DFT results

| crystal | symmetry | case | method | remark | result | experiment |
|---|---|---|---|---|---|---|
| orthorhombic CoPdCu | Imm2, orthorhombic | - | GGA-PBEsol | - | density 10.34 g cm⁻³; average nearest-neighbor distance 2.551 Å; cell length a 2.631 Å; unit-cell parameter b 3.595 Å; c lattice constant 7.777 Å; avg. NN distance at the Cu site (12 neighbors) 2.588 Å | - |
| trigonal TiWAl10 | P312, trigonal | +1.5% biaxial strain in the (0001) plane, other dimensions held | SCAN+rVV10 | doubtful | maximum spin magnetic moment on a single atom 0.740 Bohr magnetons | - |
| tetragonal Sc4GaN5 | I4/m, tetragonal | - | r2SCAN meta-GGA | - | V/N 11 Å^3/atom | - |
| delafossite AgAlO2 | R-3m | - | r2SCAN meta-GGA | - | V/N 11 Å^3/atom | AgAlO2 (P63/mmc): volume = 11.09 Å³/atom (diffraction) |
| orthorhombic TaNiTe5 | Cmcm, orthorhombic | - | r2SCAN+rVV10 | - | GH 18.52 GPa; VRH-averaged elastic modulus E 47.62 GPa; Poisson's ratio (Voigt–Reuss–Hill average) 0.285 | - |
| SnSe | P63/mmc | - | WC | doubtful: it includes the strain energy of another functional's geometry | energy relative to the I4/mmm phase 11.55 meV atom⁻¹ | - |
| orthorhombic Mn2ZrCSi | Cmcm, orthorhombic | spins alternating (100) planes | r2SCAN meta-GGA | - | V/N 13 Å^3/atom | - |
| tetragonal PbCoS2 | P4/nmm, tetragonal | - | GGA-PBEsol | - | V/N 18 Å^3/atom | - |